DFT results

MoWSnS6 in Cm, isolated sheet, thickness of 2 layers by HISS+SOC → theoretical minimum direct band gap 1.188 eV, directionally averaged hole effective mass (harmonic mean) 1.054 m0
BiIn3S6 in P21/m, (010) surface, 3.9 Å film by HSE06 → theoretical minimum direct band gap 2.876 eV
Ag2MgGeS4(100) surface in I-4, 5.6 Å thick layer by HSE06 → theoretical minimum direct band gap 2.817 eV
SrTe(10-10) surface in P6_3/mmc, 11.9 Å thick layer by HSE06 → theoretical minimum direct band gap 2.615 eV [experiment: bulk SrTe (Fm-3m): smallest direct gap 3.6 eV (optical spectroscopy)]
TaIrZn2 in F-43m by MGGAC → theoretical minimum direct band gap 1.219 eV
CdRb2F4(001) surface in I4/mmm, 13.8 Å thick layer by r2SCAN+rVV10 → theoretical minimum direct band gap 5.501 eV
Pb5SSe4(100) surface in I4/m, 9.6 Å thick layer by HSE06 → theoretical minimum direct band gap 1.536 eV
CaKBrI2 in P2_1/m by HSE06 (remark: doubtful: it relaxed to a cell whose proportions differ from the given one's by over 8%) → theoretical minimum direct band gap 5.151 eV
PtSSe in P-3m1, sheet, 2 layers by optB88-vdW → theoretical minimum direct band gap 1.179 eV
Mg2HgZn2Te5 in Imm2, (100) surface, 8.9 Å film by LDA → theoretical minimum direct band gap 1.605 eV
Cu2SiS3(010) surface in Fdd2, 16.5 Å thick layer by HSE06 → theoretical minimum direct band gap 2.402 eV [experiment: bulk Cu2SiS3 (Cc): band gap 2.56 eV (powder)]
PtRb2H6(110) surface in Fm-3m, 8.9 Å thick layer by PBEsol → theoretical minimum direct band gap 3.911 eV
Li2O(001) surface in Pnma, 11.7 Å thick layer by HSE06 → theoretical minimum direct band gap 3.894 eV
AlCsTe2(100) surface in I4/mcm, 4.5 Å thick layer by HSE06 → theoretical minimum direct band gap 3.080 eV
double perovskite PtZnLa2O6(010) surface, 11.4 Å thick layer by HSE06 → theoretical minimum direct band gap 1.941 eV
AgPt2Te3(0001) surface in P-3m1, 5.2 Å thick layer by PBEsol → theoretical minimum direct band gap 0.958 eV